Simulation summary

β-CdH2O2, two-dimensional structure, 1-layer-thick film by DFT-LDA => theoretical lowest direct bandgap 2.175 eV
(0001) hexagonal lanthanum(III) oxide surface (P-3m1), 6.0-Å-thick slab by LDA (VWN) => theoretical lowest direct bandgap 4.023 eV [lab value: La2O3 (C-form, Ia-3): optical gap = 5.6 eV (film, onset of strong absorption, UV absorption edge)]
(11-20) CuPt-ordered InAlP2 surface (R3m), 4.0-Å-thick slab by HSE06 hybrid DFT => theoretical lowest direct bandgap 2.933 eV [lab value: Al0.5In0.5P (alloy, F-43m): smallest direct gap = 2.61 eV (film, 6e+17 carriers per cm³, p-type cladding layer in laser structure, photoreflectance)]
(100) Mg2ZnO3 surface (C2/m), 19.2-Å-thick slab by HSE06@PBE => theoretical lowest direct bandgap 4.269 eV
Si2N2O (Cmc21), (110) surface, 9.4 Å film by PBE+D4 => theoretical lowest direct bandgap 3.847 eV
rock-salt calcia (Fm-3m) by HSE06@PBE => theoretical lowest direct bandgap 6.030 eV [lab value: smallest direct gap = 6.88 eV (NaCl type, single crystal, 2 K, direct gap at X point)]
Ga3Al2As5 (R3m), (11-20) surface, 8.0 Å film by DFT (PBEsol) => theoretical lowest direct bandgap 1.406 eV [lab value: Al0.40Ga0.60As (alloy, F-43m): band gap = 1.92 eV (film, 296 K, band-edge photoluminescence peak energy, composition by AES)]
scandium(III) selenide (Sc2Se3) (Pnma), (010) face, 5.7-Å-thick slab by HSE06 hybrid DFT => theoretical lowest direct bandgap 2.240 eV [lab value: bulk Sc2Se3 (Fddd): band gap = 2.13 eV]
h-MgO (P63/mmc), (10-10) surface, 15.1 Å film by HSE06@PBE => theoretical lowest direct bandgap 4.684 eV [lab value: bulk MgO (Fm-3m): band gap = 7.8 eV (direct)]
WMoO6 (Pm), two-dimensional structure, 2-layer stack by DFT-LDA => theoretical lowest direct bandgap 1.625 eV
(001) SiGe surface (C2/c), slab thickness 11.1 Å, H-passivated by HSE06@PBE => theoretical lowest direct bandgap 1.752 eV
Cd2ZnSSe2 (I-4m2) by HSE06@PBE => theoretical lowest direct bandgap 1.698 eV
AgReO4 (I41/a), (001) surface, 5.8 Å film by DFT (PBE) => theoretical lowest direct bandgap 2.539 eV
Cd2ZnSeTe2 (Imm2) by PBE0@PBE => theoretical lowest direct bandgap 2.005 eV
In3PAs2 (C2221) by TPSS => theoretical lowest direct bandgap 0.152 eV [lab value: In3PAs2 (alloy, F-43m): band gap = 0.7 eV (0 K, transmission edge and photoluminescence)]
(010) CdHg2Zn2Te5 surface (Cm), 8.8-Å-thick slab by DFT-LDA => theoretical lowest direct bandgap 1.123 eV